First-principles data

When ordered In0.5Ga0.5Te (Pbca) is calculated with HSE06, the theoretical minimum direct band gap is 1.17 eV and the theoretical band gap including spin-orbit coupling is 1.04 eV.
We ran HSE06 on CaAl2C2 (P-3m1) and found that its theoretical minimum direct band gap is 2.76 eV.
We ran r2SCANh on BCu2GaS4 (I-4) and found that its theoretical minimum direct band gap is 2.91 eV, its theoretical band gap including spin-orbit coupling is 2.91 eV, its density is 4.29 g/cc and its formation energy with respect to competing phases is 9 meV atom⁻¹.
We ran HSE06 on Cu5Al25TeS39 (P1) and found that its theoretical minimum direct band gap is 2.41 eV and its theoretical band gap including spin-orbit coupling is 2.36 eV.
We ran r2SCAN+rVV10 on CsCuPd3Se4 (P3m1) and found that its theoretical minimum direct band gap is 0.71 eV.
In the lab, SiO2 (P42/mnm) shows an optical gap of 8.75 eV (single crystal, 290 K, optical absorption threshold). We ran PBEsol on moganite (silicon(IV) oxide) (C2/c) and found that its theoretical minimum direct band gap is 5.90 eV.
When GaO3Sc (R-3) is calculated with HSE06+D3, the theoretical minimum direct band gap is 6.40 eV, the theoretical band gap including spin-orbit coupling is 6.31 eV, the density is 5.20 g/cc and the formation energy with respect to competing phases is 52 meV atom⁻¹.
When La2Si2O7 (lanthanum pyrosilicate) (C2/m) is calculated with HSE06, the theoretical minimum direct band gap is 6.31 eV.
When AgLaO2 (R-3m) is calculated with HSE06, the theoretical minimum direct band gap is 4.28 eV.
When Sr2GeSiP4 (I-4) is calculated with HSEsol, the theoretical minimum direct band gap is 1.85 eV, the theoretical band gap including spin-orbit coupling is 1.54 eV, the density is 3.62 g/cc and the formation energy with respect to competing phases is 40 meV atom⁻¹.
When BaSrMg2Ta2N6 (P21/m) is calculated with HSE06, the theoretical minimum direct band gap is 2.75 eV.
When K3NaCu4Se4 (P4mm) is calculated with HSE06, the theoretical minimum direct band gap is 1.02 eV and the theoretical band gap including spin-orbit coupling is 0.94 eV.
When Ge3Li2NaS5Se (P-1) is calculated with HSEsol, the theoretical minimum direct band gap is 2.70 eV, the theoretical band gap including spin-orbit coupling is 2.64 eV, the density is 3.08 g/cc and the formation energy with respect to competing phases is 30 meV atom⁻¹.
When Ba7Bi2KSbTe3 (P1) is calculated with HSE06, the theoretical minimum direct band gap is 1.63 eV and the theoretical band gap including spin-orbit coupling is 1.25 eV.
We ran HSE06 on CuS4TiV (Pmma) and found that its theoretical minimum direct band gap is 0.32 eV.
When KNaCa2Gd4Al2Ti2O16 (Cmm2) is calculated with HSE06, the theoretical minimum direct band gap is 3.83 eV.
When Ac3BiS3 (Cc) is calculated with r2SCAN+rVV10, the theoretical minimum direct band gap is 1.09 eV.
We ran HSE06 on B6Bi4O15 (C2/c) and found that its theoretical minimum direct band gap is 4.66 eV and its theoretical band gap including spin-orbit coupling is 4.02 eV.
Experiment gives LaAlO3 (R-3c) a band gap of 5.6 eV (single crystal, optical measurement). We ran HSE06 on LaAlO3 (Imma) and found that its theoretical minimum direct band gap is 5.20 eV.
As measured, Ga2Ru (Fddd) has a band gap of 0.42 eV. When Ga2Ru (Fddd) is calculated with HSE06, the theoretical minimum direct band gap is 1.52 eV, the theoretical band gap including spin-orbit coupling is 0.57 eV, the density is 9.55 g/cc and the formation energy with respect to competing phases is -59 meV atom⁻¹.
We ran r²SCAN on Ag2Hg2SiSeS4 (C2) and found that its theoretical minimum direct band gap is 0.76 eV.
We ran HSE06 on O7Ti2Zn3 (Cmc2_1) and found that its theoretical minimum direct band gap is 4.30 eV.
We ran HSE06 on Ga3S2Te (Cmcm) and found that its theoretical minimum direct band gap is 2.73 eV, its theoretical band gap including spin-orbit coupling is 2.64 eV, its density is 3.98 g/cc and its formation energy with respect to competing phases is 16 meV atom⁻¹.
When CaHf2S6Sn (Pmc2_1) is calculated with HSE06, the theoretical minimum direct band gap is 1.86 eV.